DFT (PBE) gives the (001) face of Ni3Sn2Sb2 [C2/m] (film thickness 15.6 Å) a surface energy of 0.7 J/m2.
SevenNet-0 (machine-learned potential) predicts that NiAs-type PtBi [P6_3/mmc] has a volume of 24 Å³/atom. When it is measured, the volume is 22.13 Å³/atom (diffraction).
PET-OMat-S (machine-learned potential) gives a C atom occupying a P lattice site (C_P) (site 2 of 2) in TiP-type HfP [P6_3/mmc] (1 of 16 replaced) a substitution energy of 0.9 eV.
rev-vdW-DF2 gives a Cd atom occupying an In lattice site (Cd_In) (site 1 of 5) in In5AlAs6 [P3m1] (1 of 15 replaced) (remark: doubtful: it includes the strain energy of another functional's geometry) a substitution energy of 0.7 eV.
DFT (PBE) predicts that the (111) face of fluorite-type NiSi2 (film thickness 15.7 Å) has a mean distance to the nearest neighbour of 2.339 Å, a distance between the film's outermost nuclei of 13.93 Å and a shortest distance between two atoms of 2.318 Å.
DFT (PBEsol) gives the neutral Cd vacancy (V_Cd) (site 2 of 3) in ordered Cd0.5Zn0.5O [P3m1] (36-site supercell) a mean outward shift of the defect site's first shell of neighbours of 0.113 Å and a largest shift of a host atom of 0.180 Å.
PET-OMat-S (machine-learned potential) gives Fe substituting for Ir in PdCoIr2Si8 [Cmmm] (1 in 4) a substitution energy of 0.5 eV.
DFT (PBEsol) predicts that the (10-11) face of AgAl4 [R-3m] (film thickness 10.0 Å) has a surface energy of 1.0 J/m2.
PET-OMat-S (machine-learned potential) gives the (11-20) face of In2NSb [R3m] (film thickness 3.9 Å) a surface energy of 0.2 J/m2.
PBE+D3(BJ) predicts that P substituting for Se in β-AuSe [C2/m] (1 in 18) has a density of states within about 0.4 eV of the Fermi level of 0.231 states/eV per atom.
DFT (PBEsol) predicts that cubic BAs [F-43m] has a volume of 14 Å³/atom. Experimentally, it has a volume of 13.63 Å³/atom (diffraction).
HSE06@PBE predicts that the (10-10) face of Al6SbP2As3 [P31m] (film thickness 6.0 Å) has a calculated smallest direct gap of 1.773 eV.